r²SCAN run on rhombohedral Ti3Si4C7 [R3m], Ge substitutional on C (site 3 of 7), with 3.57% germanium finished: lattice constant a = 3.191 Å, lattice constant c = 56.15 Å, mean distance from the doped site to its 4 nearest neighbours = 2.293 Å, change in volume per atom = 2.590 %
r²SCAN run on monoclinic Zn3Mo2O9 [P21/m], Ti substitutional on Mo (site 2 of 2), 1-in-4 replacement finished: lattice constant a = 7.739 Å, lattice constant b = 7.082 Å, lattice constant c = 8.338 Å, mean distance from the doped site to its 4 nearest neighbours = 1.813 Å, change in volume per atom = -0.396 %
r²SCAN run on SnSi6C2Ge5 [R3m], Pb substituting for Si (site 5 of 6), 1 in 18 finished: lattice constant a = 3.788 Å, lattice constant c = 65.22 Å, mean distance from the doped site to its 4 nearest neighbours = 2.590 Å, change in volume per atom = 1.980 %
GGA-PBEsol run on skutterudite TbRu4P12 finished: lattice constant a = 8.000 Å [lab value: a = 8.034 Å (filled skutterudite)]
GGA-PBEsol run on GeSi15 [Pmm2] finished: lattice constant a = 3.855 Å, lattice constant b = 7.712 Å, lattice constant c = 10.87 Å
r²SCAN run on tetragonal Sc4RuPd3 [P4/mmm] finished: lattice constant a = 3.268 Å, lattice constant c = 13.05 Å, density = 7.150 g/cm³, mean distance to the nearest neighbour = 2.803 Å, shortest distance between two atoms = 2.770 Å
r²SCAN+D3(BJ) run on monoclinic Sn2PtS6 [C2/m], P substitutional on S (next to 1 Pt and 2 Sn), 1-in-18 replacement finished: lattice constant a = 12.82 Å, lattice constant b = 3.647 Å, lattice constant c = 8.301 Å, mean distance from the doped site to its 3 nearest neighbours = 2.490 Å, change in volume per atom = -2.150 %
r²SCAN run on tetragonal GeSi7 [P-4m2] finished: lattice constant a = 3.870 Å, lattice constant c = 21.84 Å
r²SCAN run on TaNbMo2 [P4/mmm] finished: lattice constant a = 3.216 Å, lattice constant c = 6.436 Å
r²SCAN run on cubic InNiGe [F-43m] finished: lattice constant a = 5.928 Å, density = 7.847 g/cm³, mean distance to the nearest neighbour = 2.567 Å, shortest distance between two atoms = 2.567 Å
r²SCAN run on Zn4S3Se [Cm], I substituting for S (site 1 of 6), 1 in 12 finished: lattice constant a = 26.50 Å, lattice constant b = 3.889 Å, lattice constant c = 6.748 Å, change in volume per atom = 3.309 %
GGA-PBEsol run on trigonal TiVN [P3m1] finished: lattice constant a = 2.897 Å, lattice constant c = 4.574 Å, density = 5.634 g/cm³, mean distance to the nearest neighbour = 2.019 Å, shortest distance between two atoms = 2.003 Å
GGA-PBEsol run on W4CoCuAl10 [P4/mmm], Re substituting for W (next to 8 Al and 4 Cu), 12.5% Re finished: lattice constant a = 3.739 Å, lattice constant c = 16.33 Å, mean distance from the doped site to its 12 nearest neighbours = 2.682 Å, change in volume per atom = -0.470 %
r²SCAN run on tetragonal ZrInAl2 [I-4m2] finished: lattice constant a = 4.034 Å, lattice constant c = 9.328 Å
r²SCAN run on monoclinic MgCd2Hg2Te5 [Cm], Zn substitutional on Hg (site 1 of 2), 1-in-6 replacement finished: lattice constant a = 15.26 Å, lattice constant b = 4.615 Å, lattice constant c = 11.27 Å, mean distance from the doped site to its 4 nearest neighbours = 2.671 Å, change in volume per atom = -1.434 %
GGA-PBEsol run on cubic YbRh2 [Fd-3m], Ir substitutional on Rh, 1-in-16 replacement finished: lattice constant a = 7.410 Å, mean distance from the doped site to its 6 nearest neighbours = 2.616 Å, change in volume per atom = 0.103 %
r²SCAN run on In2BSb3 [I-4m2], Bi substituting for Sb (next to 2 B), 1 in 15 finished: lattice constant a = 4.279 Å, lattice constant c = 19.11 Å, mean distance from the doped site to its 2 nearest neighbours = 2.582 Å, change in volume per atom = 0.718 %
r²SCAN run on cubic Nb4GeSe8 [F-43m] finished: lattice constant a = 10.52 Å, density = 6.135 g/cm³, mean distance to the nearest neighbour = 2.511 Å, shortest distance between two atoms = 2.480 Å
GGA-PBEsol run on orthorhombic Au7AgIn6Sn2 [Pmm2] finished: lattice constant a = 3.640 Å, lattice constant b = 8.651 Å, lattice constant c = 10.50 Å
r²SCAN run on monoclinic Ti5InBi2 [C2/c] finished: lattice constant a = 12.01 Å, lattice constant b = 10.71 Å, lattice constant c = 5.432 Å
r²SCAN run on rhombohedral NaBa3TaO6 [R-3c], Bi substitutional on Ta, 1-in-4 replacement finished: lattice constant a = 10.33 Å, lattice constant c = 11.98 Å, mean distance from the doped site to its 6 nearest neighbours = 2.127 Å, change in volume per atom = 1.070 %
HSE run on tetragonal KNaLaTaO5 [P4/nmm] finished: lattice constant a = 5.800 Å, lattice constant c = 8.322 Å
r²SCAN run on Ta5W2VC8 [Cm] finished: lattice constant a = 10.32 Å, lattice constant b = 3.110 Å, lattice constant c = 10.87 Å
HSE run on rhombohedral lanthanum cobaltite (LaCoO3) [R-3c] finished: lattice constant a = 5.394 Å, lattice constant c = 12.95 Å [lab value: a = 3.824 Å (perovskite)]
r²SCAN run on monoclinic In6Ga2As5Sb3 [Pm], Ge substitutional on Sb (next to 1 Ga and 3 In), 1-in-6 replacement finished: lattice constant a = 8.679 Å, lattice constant b = 4.311 Å, lattice constant c = 12.38 Å, mean distance from the doped site to its 4 nearest neighbours = 2.582 Å, change in volume per atom = -1.536 %
r²SCAN run on tetragonal Al2GeSe [I-42d] finished: lattice constant a = 5.718 Å, lattice constant c = 11.57 Å
r²SCAN run on delta-Pd2Al3 [P-3m1], Cu substituting for Al (11-fold site), 5.56% Cu finished: lattice constant a = 4.204 Å, lattice constant c = 5.172 Å, mean distance from the doped site to its 11 nearest neighbours = 2.772 Å, change in volume per atom = -0.367 %
HSE06+D3 run on orthorhombic CaO4Cl2 [Ccce] finished: lattice constant a = 5.714 Å, lattice constant b = 12.94 Å, lattice constant c = 5.683 Å, density = 2.766 g/cm³, mean distance to the nearest neighbour = 1.682 Å, mean spacing of the layers = 6.470 Å [lab value: a = 5.743, b = 12.6, c = 5.74 Å (293 K, diffraction, on the paper's own axes); CaO4Cl2 (phase not stated): density 2.65 g/cm³ (293 K)]
r²SCAN run on tetragonal NiIn3 [P42/mnm], Pb substitutional on In (6-fold site), 1-in-24 replacement finished: lattice constant a = 6.863 Å, lattice constant c = 7.239 Å, mean distance from the doped site to its 2 nearest neighbours = 2.716 Å, change in volume per atom = 0.925 %
r²SCAN run on Ni3CuAl4 [Pmmm], Ge substituting for Al (next to 8 Ni), 1 in 16 finished: lattice constant a = 2.890 Å, lattice constant b = 4.077 Å, lattice constant c = 8.157 Å, mean distance from the doped site to its 8 nearest neighbours = 2.470 Å, change in volume per atom = 0.134 %
r²SCAN run on hexagonal SrCuBi [P-6m2], Sn substitutional on Bi, 1-in-8 replacement finished: lattice constant a = 4.557 Å, lattice constant c = 4.670 Å, mean distance from the doped site to its 3 nearest neighbours = 2.548 Å, change in volume per atom = -0.240 %
r²SCAN run on lutetium cobaltite perovskite [Pnma] finished: lattice constant a = 5.423 Å, lattice constant b = 7.284 Å, lattice constant c = 5.052 Å, density = 9.382 g/cm³, mean distance to the nearest neighbour = 1.976 Å, shortest distance between two atoms = 1.910 Å [lab value: a = 5.416, b = 7.294, c = 5.067 Å (diffraction, on the paper's own axes)]